First-principles data

Task: estimate the r2SCAN meta-GGA result for the (110) facet of LiZn$_2$FeS$_4$ in Pmc2$_1$.
Answer: surface energy γ 0.5 J/m²

Task: estimate the r2SCAN meta-GGA result for CoB in I41/amd.
Answer: volume per atom 8 Å³ per atom
Experiment gives CoB (Pnma) a volume of 7.86 Å³/atom (diffraction).

Q: What does r2SCAN+rVV10 give for Ni$_2$BeAs$_2$ in R3m (spin-restricted)?
A: The volume per atom is 13 Å³ per atom.

Task: estimate the r2SCAN+rVV10 result for Al(PF$_6$)$_3$ in R32.
Answer: modulus of elasticity in shear 6 GPa and modulus of elasticity in tension 16 GPa

Q: What does r2SCAN meta-GGA give for the (010) facet of Ti$_4$CrMnInSb in Pmm2?
A: The surface energy γ is 1.3 J/m².

Task: estimate the r2SCAN+rVV10 result for Sc$_2$CS in R-3m.
Answer: bulk modulus K 135 GPa

Q: What does r2SCAN+rVV10 give for Pr$_5$As$_2$O$_{10}$Cl in C2/m?
A: The density is 5.98 g/cm³ and the ΔE vs. competing phases is -20 meV/atom.

Q: What does DFT (PBEsol) give for Sc3Zr3IrSb2 in P-62m?
A: The bulk modulus K is 101 GPa.

Q: What does r2SCAN meta-GGA give for Ru$_4$B in P-6m2?
A: The density is 11.35 g/cm³, the ΔE vs. competing phases is 38 meV/atom, the cohesion energy is 6.38 eV per atom and the density of states at the Fermi level is 0.59 per eV per atom.

Q: What does r2SCAN+rVV10 give for the (104) surface of BaMnCuAsTe in P4/nmm (remark: may be polar)?
A: The surface energy γ is 0.7 J/m².

Q: What does r2SCAN meta-GGA give for Na$_4$Li$_2$ZrTi$_3$Te$_9$ in P3m1?
A: The modulus of elasticity in shear is 18 GPa and the modulus of elasticity in tension is 45 GPa.

Task: estimate the LAK result for RaBiO$_3$ in R-3.
Answer: magnetic moment per atom 0.0 μB per atom

Task: estimate the HSE06 hybrid DFT result for ZrGeO$_4$ in I4$_1$/a.
Answer: volume per atom 10 Å³ per atom
As measured, ZrGeO4 (I41/a) has a volume of 10.41 Å³/atom (diffraction).

Task: estimate the r2SCAN meta-GGA result for Fe2MnGa in P4/mmm.
Answer: magnetic moment per atom 2.0 μB per atom

Task: estimate the r2SCAN+DMFT at 600 K with a fixed double counting, paramagnetic result for TaCo$_3$ in P6$_3$/mmc (double counting: fixed, bands: r2scan, kelvin: 600).
Answer: DMFT spectral gap in the paramagnetic state 0.0 eV, correlation-induced mass enhancement calculated with DMFT 1.40, DMFT Sommerfeld coefficient per mole of formula units 10.3 mJ/(mol K²), long-lived local magnetic moment (DMFT) 0.20 Bohr magnetons and maximum instantaneous local moment along a single axis (DMFT) 1.41 Bohr magnetons

Q: What does r2SCAN+rVV10 give for AgSiTe$_2$ in P-1?
A: The computed smallest direct band-gap energy E$_g$,dir is 0.98 eV.

Task: estimate the r2SCAN meta-GGA result for NbInSn in Cmce.
Answer: heat of formation -0.1 eV per atom

Q: What does r2SCAN meta-GGA give for the (310) surface of KCo3Os4O12 in Im-3?
A: The surface energy γ is 1.2 J/m².

Task: estimate the r2SCAN+rVV10 result for the (301) surface of As4Te4 in P21/c.
Answer: surface energy γ 0.2 J/m²

Task: estimate the DD-RSH-CAM with spin-orbit coupling result for cubic Mg$_3$As$_2$ in Ia-3.
Answer: offset of the lowest direct gap above the band gap calculated with DD-RSH-CAM 0.00 eV

Q: What does r2SCAN meta-GGA give for Cs$_4$CuAlTe$_4$ in I222?
A: The bulk modulus K is 15 GPa.

Q: What does r2SCAN meta-GGA give for Mn$_4$RhIr in P4/mmm?
A: The bulk modulus K is 142 GPa.

Q: What does r2SCAN meta-GGA give for La$_2$Ni$_{17}$ in P6/mmm?
A: The heat of formation is 0.0 eV per atom.

Q: What does r2SCAN+U give for Cu$_2$ZnO$_4$ in Fd-3m?
A: The heat of formation is -0.9 eV per atom.